Experiment gives LiBO2 (P21/c) an optical gap of 7.56 eV (vacuum-UV transmission cutoff).
Q: What does an optimally tuned hybrid give for LiBO2 in I-42d?
A: The theoretical band gap is 11.10 eV.

Task: estimate the r2SCAN+rVV10 result for TiSrCl6 in P1, no. 1.
Answer: volume 26.2 Å³/atom

Q: What does PBE give for AlAgRe in P4/nmm, no. 129?
A: The density is 11.32 g/cm³, the energy above competing phases is 47 meV/atom, the cohesive energy is 4.75 eV/atom and the states at Fermi level is 0.57 per eV per atom.

In the lab, K2Mo3O10 (C2/c) shows a volume of 16.02 Å³/atom (diffraction).
Task: estimate the r2SCAN+rVV10 result for potassium trimolybdate in C2/c, no. 15.
Answer: volume 15.7 Å³/atom

Task: estimate the Boltzmann equation in PET-MAD, on a structure that the potential relaxed and DFT didn't result for Pt3Hg2O8 in P63mc, no. 186 (temperature: 300).
Answer: share of the lattice thermal conductivity that is tunnelling between modes at 300 K by the Boltzmann equation in a learned potential 10 %, share of the heat-carrying phonons' scattering that is by four-phonon collisions at 300 K by the Boltzmann equation in a learned potential 6 % and free path beyond which half of the heat is carried at 300 K by the Boltzmann equation in a learned potential 12.4 nm

Task: estimate the r2SCAN result for RuTaSi in Pnma, no. 62.
Answer: mean ε2 of the transitions between bands from 800 to 2500 nm 27.4, mean absorption of a small sphere in water from 700 to 1350 nm 3.6 μm² per μm³ and mean absorption of a small sphere in water from 400 to 700 nm 11.2 μm² per μm³

Q: What does r2SCAN+rVV10 give for AuCs3Te2 in R-3c, no. 167?
A: The volume is 50.7 Å³/atom.

Task: estimate the r2SCAN result for the (110) facet of zinc-blende beryllium polonide.
Answer: ionization potential 4.91 eV

Q: What does r2SCAN give for ZnSrNa2Sb2 in P21/m, no. 11?
A: The volume is 28.1 Å³/atom.

Q: What does r2SCAN give for Ti2Ni3Pd3 in P63/mmc?
A: The formation energy is -0.49 eV/atom.

Task: estimate the r2SCAN+rVV10 result for TbLiTe2 in I41/amd, no. 141.
Answer: volume 28.9 Å³/atom

Task: estimate the r2SCAN result for PaYRa2O6 in Fm-3m, no. 225.
Answer: electronic permittivity 4.09, lowest optical vibration at Γ -98 cm⁻¹ and highest vibration at Γ, with the longitudinal shift 758 cm⁻¹

Q: What does the Bethe-Salpeter equation (on r2SCAN's bands) give for potassium thioantimonate in I-43m, no. 217?
A: The total oscillator strength of the first bright exciton is 2.04 per nm³, the height of the lowest singlet exciton above the lowest triplet is 337.1 meV, the best-polarised oscillator strength of the first bright exciton is 2.0 per nm³, the binding energy of the lowest singlet exciton by the Bethe-Salpeter equation is 1.057 eV and the separation of the first bright exciton from the lowest singlet is 459 meV.

Q: What does r2SCAN give for RbSbCl2F2 in P21/m, no. 11?
A: The theoretical least direct gap is 4.41 eV.

Task: estimate the LDA result for 1T-palladium diselenide.
Answer: magnetic moment 0.00 μB/atom

Task: estimate the r2SCAN+rVV10 result for Sr2Bi in I4/mmm.
Answer: width of the hyperbolic range of photon energy 0.06 eV, chroma C* 12, lightness L* 66, redness a* -1, yellowness b* -12 and share of sunlight that a flat surface absorbs 66 %